At the vdW-DF2 level, VMn2Si [No. 123] (under biaxial strain of +1.5% in the (001) plane) shows an average volume per atom of 12.2 A^3/atom.
According to GGA-PBEsol, Sn2FeTe2F2 [No. 115] has an average volume per atom of 21.3 A^3/atom.
According to GGA-PBEsol, MgV2TaO6 [No. 146] has an average volume per atom of 10.6 A^3/atom.
According to GGA-PBEsol, TlCu3Se2 [C2/m] (-1.5% biaxial strain in the (001) plane) has an average volume per atom of 18.6 A^3/atom.
According to r²SCAN, spinel ZnGa2O4 [No. 227] (uniaxial [001] strain of -0.8%) has an average volume per atom of 10.4 A^3/atom.
According to HSE06+D3, C6H8O4 [No. 1] (under biaxial strain of +2.4% in the (010) plane) has an average volume per atom of 8.9 A^3/atom. Measurements on unstrained C6H8O4 (P1) find a volume of 9.21 Å³/atom (293 K, diffraction).
At the SevenNet-l3i5 (machine-learned potential) level, Ta5CoRu5Pt [No. 44] shows an average volume per atom of 15.6 A^3/atom.
At the OFR2 level, Cd2ZnS2Se [No. 107] shows an average volume per atom of 19.6 A^3/atom.
According to GGA-PBEsol, Au3Ge [No. 59] has an average volume per atom of 17.2 A^3/atom.
At the r2SCAN+rVV10 level, WCo4Al3 [I4/mmm] shows an average volume per atom of 11.9 A^3/atom.
According to GGA-PBEsol, Ag2CdSiSe2Te2 [No. 42] (under biaxial strain of -1% in the (001) plane) has an average volume per atom of 27.5 A^3/atom.
According to HSE06+D3, ScSiTe3 [No. 162] has an average volume per atom of 30.9 A^3/atom.
At the optPBE-vdW level, Hf2ZrTaS8 [No. 156] (at 8 GPa) shows an average volume per atom of 19.3 A^3/atom.
At the GGA-PBEsol level, BaNiS3 [P63/mmc] shows an average volume per atom of 20.5 A^3/atom.
According to r²SCAN, HfGeO4 [No. 65] has an average volume per atom of 10.9 A^3/atom. When HfGeO4 (I41/a) is measured, the volume is 10.34 Å³/atom (diffraction).
According to GGA-PBEsol, AgAlTiSe4 [No. 82] has an average volume per atom of 25.1 A^3/atom.